{"compound": "diopside (CaMgSi2O6)", "space_group": "C2/c", "method": "MS2", "elastic stiffness c33 [GPa]": 274, "elastic stiffness c44 [GPa]": 80.8, "elastic stiffness c66 [GPa]": 75.3}
{"compound": "wurtzite BeO", "method": "GGA-PBEsol", "modulus of elasticity in shear (isotropic) [GPa]": 155, "Young's modulus of a randomly oriented polycrystal [GPa]": 375, "effective isotropic Poisson ratio": 0.213, "elastic stiffness c11 [GPa]": 437, "elastic stiffness c12 [GPa]": 125, "elastic stiffness c13 [GPa]": 89.8, "experimental value": "shear modulus = 165.33 GPa (wurtzite, 298 K, Hill average of single-crystal elastic constants, ultrasonic pulse), Young's modulus = 400 GPa (ceramic, hot pressed), Poisson's ratio = 0.201 (isotropic average of measured elastic constants), C11 = 460.6 GPa (bromellite, single crystal), C12 = 126.5 GPa (wurtzite, 298 K, ultrasonic), C13 = 88.5 GPa (wurtzite, 298 K, ultrasonic)"}
{"compound": "Fe2B2O5", "space_group": "P-1", "method": "HSE", "remark": "in its own antiferromagnetic order", "magnetization M [μ_B/atom]": 0.00}
{"compound": "braunite Mn7SiO12", "method": "B3LYP", "local spin moment on Mn [Bohr magnetons]": 4.25}
{"compound": "L12 NbRh3", "method": "r2SCAN+rVV10", "enthalpy of formation [eV per atom]": -0.58}
{"compound": "CrB-type YSi", "method": "BEEF-vdW", "cell volume per atom [Å3/atom]": 21.6}
{"compound": "LiNbO3-type LiTaO3", "method": "r2SCAN0", "cell volume per atom [Å3/atom]": 10.3, "experimental value": "volume = 10.56 Å³/atom (diffraction)"}
{"compound": "rutile SnO2", "space_group": "P4_2/mnm, tetragonal", "method": "MS2", "incompressibility [GPa]": 186, "experimental value": "bulk modulus = 212.3 GPa (rutile)"}
{"compound": "CsCl-type TlI", "space_group": "Pm-3m, cubic", "method": "OFR2", "cell parameter a [Å]": 4.164, "experimental value": "a = 4.2 Å (cP2)"}
{"compound": "pyrite-type MnTe2", "method": "r²SCAN", "cell volume per atom [Å3/atom]": 28.0, "experimental value": "volume = 27.89 Å³/atom (diffraction)"}
{"compound": "Heusler Ni2TaAl", "method": "r²SCAN", "cohesive energy [eV per atom]": 5.69}
{"compound": "δ-Ni2Si", "method": "vdW-DF3-opt2", "modulus of elasticity in shear (isotropic) [GPa]": 61.7, "Young's modulus of a randomly oriented polycrystal [GPa]": 168, "effective isotropic Poisson ratio": 0.360, "elastic stiffness c11 [GPa]": 222, "elastic stiffness c12 [GPa]": 156, "elastic stiffness c13 [GPa]": 150, "experimental value": "Young's modulus = 160.88 GPa"}
{"compound": "half-Heusler HoNiSb", "method": "LAK", "cell parameter a [Å]": 6.380, "experimental value": "a = 6.29 Å (diffraction)"}
{"compound": "vacancy-ordered double perovskite Rb2SnBr6", "space_group": "Fm-3m", "system": "on the r2SCAN+rVV10 structure", "method": "HISS", "calculated E_g (direct) [eV]": 2.68}
{"compound": "AgAlTe2", "space_group": "I-42d, tetragonal", "system": "r2SCAN+rVV10 optimized structure", "method": "G0W0@r2SCAN", "calculated E_g (direct) [eV]": 2.31, "experimental value": "band gap = 2.2 eV (chalcopyrite)"}
{"compound": "GdCd4O(BO3)3", "space_group": "Cm, monoclinic", "method": "GGA-PBEsol", "cell volume per atom [Å3/atom]": 11.9, "experimental value": "volume = 12.04 Å³/atom (293 K, diffraction)"}
{"compound": "rock-salt EuSe", "system": "r2SCAN+rVV10 optimized structure", "method": "HSE", "calculated VBM–CBM gap [eV]": 0.56, "experimental value": "band gap = 1.8 eV (NaCl structure, 4f7 to 4f6(5d6s) gap)"}
{"compound": "Li2ZrF6", "space_group": "P-31m", "method": "HSE06+D3", "cell parameter a [Å]": 4.921, "c lattice constant [Å]": 4.625, "experimental value": "a = 4.973, c = 4.658 Å (diffraction)"}
{"compound": "Fe3P", "space_group": "I-4, tetragonal", "method": "r2SCAN+D4", "local spin moment on Fe [Bohr magnetons]": 2.64, "experimental value": "ordered moment = 1.25 μB (Fe3P type, for Fe, Fe(III) site, neutron diffraction)"}
{"compound": "Nb5Ga3", "space_group": "I4/mcm, tetragonal", "method": "MS2", "cell volume per atom [Å3/atom]": 16.6, "experimental value": "volume = 16.78 Å³/atom (diffraction)"}
{"compound": "rock-salt KBr", "space_group": "Fm-3m", "method": "rev-vdW-DF2", "cell parameter a [Å]": 6.570, "experimental value": "a = 6.59 Å (rock salt, single crystal, X-ray diffraction)"}
{"compound": "CoCO3", "space_group": "R-3c", "method": "r²SCAN", "cell volume per atom [Å3/atom]": 9.3, "experimental value": "volume = 9.37 Å³/atom (diffraction)"}
{"compound": "CsYTe3O8", "space_group": "R-3, rhombohedral", "method": "vdW-DF2", "cell volume per atom [Å3/atom]": 19.1, "experimental value": "volume = 17.48 Å³/atom (298 K, diffraction)"}
{"compound": "orthorhombic perovskite TbFeO3", "method": "LDA", "remark": "4f levels left out", "calculated VBM–CBM gap [eV]": 0.00}
{"compound": "Pd3P2S8", "space_group": "P-3m1, trigonal", "method": "vdW-DF3-opt2", "cell volume per atom [Å3/atom]": 22.7, "experimental value": "volume = 22.54 Å³/atom (diffraction)"}
{"compound": "gahnite (ZnAl2O4)", "method": "r2SCAN0", "enthalpy of formation [eV per atom]": -2.98, "experimental value": "formation enthalpy = -493.6 kcal/mol (gahnite, 298 K)"}
{"compound": "BaFe2Se3", "space_group": "Pnma", "method": "r2SCAN0", "magnetization M [μ_B/atom]": 1.33}
{"compound": "fcc Sr", "method": "vdW-DF-cx", "cell parameter a [Å]": 5.931, "experimental value": "a = 6.085 Å (α, fcc)"}
{"compound": "AlB2-type ZrB2", "method": "revTPSS", "modulus of elasticity in shear (isotropic) [GPa]": 246, "Young's modulus of a randomly oriented polycrystal [GPa]": 557, "effective isotropic Poisson ratio": 0.130, "elastic stiffness c11 [GPa]": 587, "elastic stiffness c12 [GPa]": 54.7, "elastic stiffness c13 [GPa]": 130, "experimental value": "shear modulus = 220 GPa (ceramic, >95% dense), Young's modulus = 490 GPa, Poisson's ratio = 0.11 (polycrystal), C11 = 568 GPa (hexagonal), C12 = 56.9 GPa (single crystal, 300 K), C13 = 120.5 GPa (single crystal, 300 K)"}
{"compound": "SnGeS3", "space_group": "P2_1/c, monoclinic", "system": "r2SCAN+rVV10 optimized structure", "method": "HSE", "calculated E_g (direct) [eV]": 2.34, "experimental value": "band gap = 2.23 eV"}
{"compound": "skutterudite PrRu4P12", "method": "PBE+D3", "remark": "4f moments left out", "magnetization M [μ_B/atom]": 0.00}
{"compound": "ScAg2", "space_group": "I4/mmm, tetragonal", "method": "revPBE+D3", "enthalpy of formation [eV per atom]": -0.33}